Simulation summary

Within HSE06, Mg₂Al₅In (No. 21) is found to have a calculated electronic band gap of 0.00 eV. KCdI₂Br (No. 123) was studied in HSE06, where its calculated electronic band gap equals 0.91 eV. Within PBEsol, TiSe (titanium(II) selenide) (No. 221) is found to have a calculated electronic band gap of 0.00 eV. Within HSE06, MgLuCu₃Ag (No. 160) (in the MgScCu₃Ag lattice) is found to have a calculated electronic band gap of 0.00 eV. Be₂CuGaS₄ (No. 121) was studied in GW (G0W0@PBEsol), where its calculated electronic band gap equals 3.23 eV. Within r2SCAN, CdSnO3 (Pnma) is found to have a calculated electronic band gap of 1.62 eV. Experimentally, it has a band gap of 3.0 eV (powder). Within AM05, Cu3Au-type PtNi₃ (-2% biaxial strain parallel to (110)) is found to have a calculated electronic band gap of 0.00 eV. TeS₂ (tellurium disulfide) (No. 164) (-3% biaxial strain parallel to (0001)) was studied in rev-vdW-DF2, where its calculated electronic band gap equals 0.52 eV. AlB₂P₂As (No. 44) was studied in PBE0, where its calculated electronic band gap equals 1.69 eV. CaGeC (P4/nmm) was studied in HISS, where its calculated electronic band gap equals 0.00 eV. Within HSE06, Cu₂ZnSiSe₂Te₂ (No. 42) (uniaxially strained by +2% along [001]) is found to have a calculated electronic band gap of 1.04 eV. Within PBE0, K₂BeO₂ (No. 139) is found to have a calculated electronic band gap of 4.95 eV. RbAlSe₂ (No. 140) was studied in mTASK, where its calculated electronic band gap equals 5.27 eV. hexagonal Ni₃In (+4.5% biaxial strain parallel to (11-20)) was studied in r2SCAN, where its calculated electronic band gap equals 0.00 eV. In experiments on unstrained Ni3In (P63/mmc), the band gap is 0 eV (a metal, no gap). Within HSE06, NbNi5 (P-62m) is found to have a calculated electronic band gap of 0.00 eV. InGa₄PAs₄ (No. 160) (pressure: 3 GPa) was studied in DD-r²SCANH, where its calculated electronic band gap equals 1.19 eV. Within mBEEF, Ba₃SrNb₂O₉ (No. 164) is found to have a calculated electronic band gap of 3.47 eV. KNaGe₂H₆ (No. 6) was studied in LDA, where its calculated electronic band gap equals 2.03 eV. Ga₂Al₂AsP₃ (No. 156) was studied in r2SCAN, where its calculated electronic band gap equals 1.53 eV. Within HISS, NaAlSnS₄ (No. 82) is found to have a calculated electronic band gap of 4.57 eV. Within LDA, WMo₂ (No. 2) (-3% biaxial strain parallel to (010)) is found to have a calculated electronic band gap of 0.00 eV. Ti₃Sn (No. 221) (uniaxially strained by -0.5% along [111]) was studied in WC, where its calculated electronic band gap equals 0.00 eV. TiRhAs (F-43m) (+2% uniaxial strain along [111], other dimensions held) was studied in B1WC, where its calculated electronic band gap equals 1.71 eV. Within HSE06, Zr₃Si (No. 223) is found to have a calculated electronic band gap of 0.00 eV. In experiments on Zr3Si (Ti3P type, P42/n), the band gap is 0 eV (a metal, no gap). Within evGW0@PBEsol, Li₂BiSbSe₄ (No. 10) is found to have a calculated electronic band gap of 1.29 eV. Within HSE06, YInSc₂Te₂ (No. 99) (-0.8% biaxial strain parallel to (001)) is found to have a calculated electronic band gap of 0.00 eV. Within HSE06+D3(BJ), AlTe (aluminium monotelluride) (No. 216) is found to have a calculated electronic band gap of 0.00 eV. Within LDA (VWN), BaSrRh₄Ge₂As₂ (No. 38) is found to have a calculated electronic band gap of 0.00 eV. MgZn₄Se₅ (No. 160) was studied in PBEsol, where its calculated electronic band gap equals 1.34 eV. SnPbSi2Se6 (P312) was studied in HISS, where its calculated electronic band gap equals 0.74 eV. Within DD-RSH-CAM, AlB₄N₅ (No. 82) (pressure: 8 GPa) is found to have a calculated electronic band gap of 6.16 eV. YScAl₂N₄ (No. 10) was studied in evGW0@r²SCAN, where its calculated electronic band gap equals 1.72 eV.